DFT results

We ran HSE06 on the (101) face of tetragonal Y2Ti2O5S2 (I4/mmm, no. 139) (3.7-Å-thick slab) and found that its electron affinity is 3.80 eV.
When the (0001) surface of Co4Ni3 (P63/m) (5.9 Å film) is calculated with HSEsol, the N(E) within ~0.2 eV of E_F is 0.204 states/eV per atom, the degree of spin polarisation around E_F is 40.36 % and the largest single-site spin moment (m_max) is 2.151 μB.
When the (10-10) face of hexagonal Zr2TiN (P6_3/mmc, no. 194) (11.0-Å-thick slab) is calculated with r²SCAN, the surface energy γ is 2.16 J/m².
We ran PBEsol on the (11-20) face of trigonal RbLiPbCl6 (P312, no. 149) (9.9-Å-thick slab) and found that its electron affinity is 6.18 eV.
We ran PET-OMat-S (machine-learned potential) on the (100) face of monoclinic PtPdZn4 (C2/m, no. 12) (4.1-Å-thick slab) and found that its surface energy γ is 0.88 J/m².
When a Bi-on-vanadium substitution (Bi_V) (site 1 of 3) in monoclinic V5S8 (C2/m, no. 12) (substituted fraction x = 1/10) is calculated with r²SCAN, the unit-cell edge length a is 12.16 Å, the b is 6.947 Å, the unit-cell parameter c is 8.342 Å, the average distance from the dopant site to its 6 nearest neighbors is 2.737 Å and the per-atom volume change ΔV/V_0 is 12.73 %.
We ran r2SCAN+D3(BJ) on a sheet of Zr3VS8 (R-3m) (2 layers) and found that its net magnetic moment μ is 0.08 μ_B/atom.
We ran optB88-vdW on the neutral N interstitial (N_i) in monoclinic Ba8Au2AgP (P2/m, no. 10) (24 atoms per supercell) and found that its N(E) within ~0.4 eV of E_F is 0.764 states/eV per atom.
We ran r²SCAN on a neutral Ta interstitial in Ta4V2C3 (P3m1) (36-atom cell) and found that its N(E) within ~0.4 eV of E_F is 0.429 states/eV per atom.
We ran r²SCAN on Fe5Ni7 (C2/m) and found that its incompressibility is 195 GPa.
We ran HSE06 on the (010) surface of Cd3Zn2Te5 (Cm) (6.7 Å film) and found that its computed direct gap E_g,dir is 2.376 eV. Experiment gives Zn0.40Cd0.60Te (alloy, F-43m) a band gap of 1.84 eV (film, 4.5 K, exciton photoluminescence plus binding energy).
When rhombohedral Hf2VSe6 (R-3, no. 148) is calculated with rev-vdW-DF2, the N(E) within ~0.4 eV of E_F is 0.458 states/eV per atom, the degree of spin polarisation around E_F is 68.24 % and the largest single-site spin moment (m_max) is 1.258 μB.
We ran PBEsol on the (100) surface of Si2CGe (C2) (17.2 Å film) and found that its surface energy γ is 1.12 J/m².
When the (010) face of monoclinic Ti2W (P2_1/m, no. 11) (6.7-Å-thick slab) is calculated with N12, the work function φ is 4.20 eV.
We ran r²SCAN on hexagonal-diamond Ge and found that its strong-absorption onset (α = 10 μm⁻¹) is 1.821 eV, its spectral reflectance at 589 nm is 43.92 %, its 589 nm refractive index is 4.743, its imaginary refractive index (589 nm) is 0.923, its 193 nm refractive index is 0.907 and its imaginary refractive index (193 nm) is 2.677. Measurements on Ge (amorphous) find a refractive index of 4 (long-wavelength limit).
When the (110) face of cubic SrCaSn (F-43m, no. 216) (10.9-Å-thick slab) is calculated with HSEsol, the ionization potential is 3.46 eV.